{"compound": "ordered InTe0.5Se0.5", "space_group": "P-6m2, #187", "system": "hole carriers", "method": "r²SCAN with spin–orbit coupling", "remark": "The undoped crystal's own electrons and holes change the coefficient by 10 μV/K or more up to 10¹⁸ per cm³ at 600 K and up to 10¹⁹ at 900 K, and the second set's often at heavier doping and lower temperature too. Those values, of which some even have their sign reversed, hang on the gap, and on giving electrons and holes the same relaxation time. r2SCAN usually makes a gap too narrow. HSE06 gives these bands a gap of 0.59 eV", "highest power factor normalised by the relaxation time at 900 K [×10¹⁰ W/(m K² s)]": 15}
{"compound": "NbO2", "space_group": "P2_1/c, #14", "method": "r2SCAN meta-GGA", "worst-axis ρ0λ [×10⁻¹⁶ Ω m²]": 182}
{"compound": "CdIn2GeAs4", "space_group": "I-42m, #121", "system": "Cd-on-In antisite defect", "method": "HSE06 hybrid DFT", "(0/−) thermodynamic transition level above the valence band edge [eV]": 0.02, "(0/−) thermodynamic transition level below the conduction band edge [eV]": 0.45}
{"compound": "MgSiO3", "space_group": "Pbca, #61", "system": "hole carriers", "method": "HSE06 hybrid DFT", "remark": "The holes are so heavy that they may hop rather than move in bands, which the calculation assumes", "Seebeck coefficient at 600 K and a carrier concentration of 1e+18 cm⁻³ [μV/K]": 773, "Seebeck coefficient at 600 K and a carrier concentration of 1e+19 cm⁻³ [μV/K]": 574, "Seebeck coefficient at 600 K and a carrier concentration of 1e+20 cm⁻³ [μV/K]": 376, "Seebeck coefficient at 600 K and a carrier concentration of 1e+21 cm⁻³ [μV/K]": 175}
{"compound": "BiNi2FeO6", "space_group": "R3, #146", "method": "r2SCAN meta-GGA", "Curie–Weiss temperature [K]": -201}
{"compound": "GdPtSn", "space_group": "Pnma, #62", "method": "r2SCAN meta-GGA", "electric field gradient Vzz at Pt [×10²¹ V/m²]": 10.2, "Pt-site field-gradient asymmetry parameter": 0.55}
{"compound": "Rb2Cu3CrF12", "space_group": "C2/m, #12", "method": "r²SCAN+U", "magnetization [T]": 0.044, "spin polarization at the Fermi level [%]": 58}
{"compound": "FeCl2F", "space_group": "Pnna, #52", "method": "r²SCAN with spin–orbit coupling", "magnetic anisotropy constant K [MJ/m³]": 0.12, "E_MAE [meV per magnetic atom]": 0.057}
{"compound": "FePdAs", "space_group": "P21/m", "method": "r²SCAN with spin–orbit coupling", "orbital moment per Fe atom for M ∥ [1 0 0.98] [μ_B]": 0.048, "orbital moment per Pd atom for M ∥ [1 0 0.98] [μ_B]": 0.013, "Fe orbital moment for magnetization along the b axis [μ_B]": 0.043}
{"compound": "Sr4PSe2", "space_group": "Cmcm", "method": "r²SCAN+rVV10", "E_above_hull [meV per atom]": 94, "atomization energy per atom [eV per atom]": 4.12, "density ρ [g/cc]": 3.96}
{"compound": "Ba3ScSn2O9", "space_group": "P-3m1, #164", "method": "r2SCAN meta-GGA", "Curie temperature [K]": 63}
{"compound": "HfMn2Ga4", "space_group": "I4/mmm, #139", "method": "r²SCAN with spin–orbit coupling", "magnetic anisotropy constant K [MJ/m³]": 1.37, "E_MAE [meV per magnetic atom]": 0.46}
{"compound": "K2AgSb", "space_group": "Cmcm, #63", "system": "H interstitial defect", "method": "DD-RSH-CAM", "(+/−) thermodynamic transition level above the valence band edge [eV]": 1.28, "(+/−) thermodynamic transition level below the conduction band edge [eV]": 0.81}
{"compound": "Cs2Hg2GeI4", "space_group": "I4/mmm", "method": "r²SCAN+rVV10", "absolute value of the nuclear quadrupole coupling constant of mercury [MHz]": 87.4, "frequency of the uppermost Hg NQR line [MHz]": 43.7}
{"compound": "Ni3Pt", "space_group": "Pmmm, #47", "method": "r2SCAN meta-GGA", "electric field gradient Vzz at Pt [×10²¹ V/m²]": -9.55, "Pt-site field-gradient asymmetry parameter": 0.86}
{"compound": "MoMnGa", "space_group": "I4mm", "method": "r²SCAN with spin–orbit coupling", "magnetic anisotropy constant K [MJ/m³]": 1.04, "E_MAE [meV per magnetic atom]": 0.28}
{"compound": "W3IrB3", "space_group": "Cmcm, #63", "system": "recoil-free γ-ray resonance absorption by iridium-193", "method": "r2SCAN meta-GGA", "quadrupole splitting (QS) at the Ir site [mm/s]": 0.44, "electric field gradient Vzz at Ir [×10²¹ V/m²]": 2.63, "Ir-site field-gradient asymmetry parameter": 0.76}
{"compound": "4H-SiC", "system": "Al-B pair (Al_Si–B_C)", "method": "r2SCAN meta-GGA", "metastable (4+/3+) thermodynamic transition level above the valence band edge [eV]": -0.05}
{"compound": "Ni5RuPt4", "space_group": "P4/mmm, #123", "method": "r²SCAN with spin–orbit coupling", "mL(Ru) with spins along the c direction [μ_B]": 0.009, "Ru orbital moment for magnetization along [110] [μ_B]": 0.008}
{"compound": "Mg2AuSn", "space_group": "P4/mmm, #123", "method": "r2SCAN meta-GGA", "absolute value of the nuclear quadrupole coupling constant of gold [MHz]": 128, "frequency of the uppermost Au NQR line [MHz]": 64.0}
{"compound": "Ca6PtTe2", "space_group": "P-62m, #189", "method": "r²SCAN+rVV10", "electric field gradient Vzz at Pt [×10²¹ V/m²]": 19.2, "Pt-site field-gradient asymmetry parameter": 0.10}
{"compound": "alpha-BiB3O6", "space_group": "C2", "system": "at 300 K", "method": "r2SCAN meta-GGA", "frequency at 50% cumulative lattice thermal conductivity for 100 nm grains [cm^-1]": 72, "frequency at 90% cumulative lattice thermal conductivity for 100 nm grains [cm^-1]": 589}
{"compound": "Sr2LaOsO6", "space_group": "P2_1/c, #14", "system": "recoil-free γ-ray resonance absorption by osmium-189", "method": "r2SCAN meta-GGA", "Os quadrupole interaction eQV_zz [mm/s]": 1.55, "electric field gradient Vzz at Os [×10²¹ V/m²]": 2.17, "Os-site field-gradient asymmetry parameter": 0.64}
{"compound": "CaAu(SeO3)2", "space_group": "C2/c, #15", "method": "r2SCAN meta-GGA", "electric field gradient Vzz at Au [×10²¹ V/m²]": 20.0, "Au-site field-gradient asymmetry parameter": 0.51}
{"compound": "β-AgI", "space_group": "P63mc", "system": "on the r2SCAN+rVV10 structure", "measured": "band gap = 2.8 eV", "method": "G0W0 from r²SCAN", "calculated Eg^dir [eV]": 3.14}
{"compound": "Zr6AuIn", "space_group": "P4/mmm, #123", "method": "r2SCAN meta-GGA", "electric field gradient Vzz at Au [×10²¹ V/m²]": -1.11, "Au-site field-gradient asymmetry parameter": 0.00, "absolute value of the nuclear quadrupole coupling constant of gold [MHz]": 14.7, "frequency of the uppermost Au NQR line [MHz]": 7.36}
{"compound": "Mn2Pt5Cu", "space_group": "I4/mmm, #139", "method": "r²SCAN with spin–orbit coupling", "mL(Mn) with spins along the c direction [μ_B]": 0.026, "orbital moment μL of Mn for spins parallel to the a axis [μ_B]": 0.020}
{"compound": "Sm(OH)2Cl", "space_group": "Pnma, #62", "system": "at 300 K", "method": "r2SCAN meta-GGA", "phonon thermal conductivity along the a axis [W/m-K]": 1.8, "κL along b [W/m-K]": 7.8}
{"compound": "Ca3Ga2Ge3O12 garnet", "system": "at 300 K", "method": "r2SCAN meta-GGA", "cubic anharmonic force as a percentage of the harmonic force at classical thermal displacements": 15, "Γ_4ph as a percentage of Γ_total for heat-carrying phonons": 3, "100 × κC/(κP + κC)": 14}
{"compound": "Ba6In5N", "space_group": "R-3c, #167", "method": "r2SCAN meta-GGA", "shortest Ba–N distance [angstrom]": 2.78, "nearest-neighbour In–In distance [angstrom]": 3.06}
{"compound": "Rb2IrBr2Cl4", "space_group": "I4/mmm, #139", "method": "r²SCAN+rVV10", "electronic density of states N(EF) with SO coupling [per eV per atom]": 0.07}
{"compound": "ZnInON", "space_group": "Pca2_1, #29", "method": "GW (G0W0 from r²SCAN)", "calculated Eg^dir [eV]": 1.38, "spectral weight of the quasiparticle peak at the VBM": 0.72, "Z(CBM)": 0.78, "calculated Eg (with SOC) [eV]": 1.38, "calculated minimum direct band gap with spin-orbit coupling [eV]": 1.38}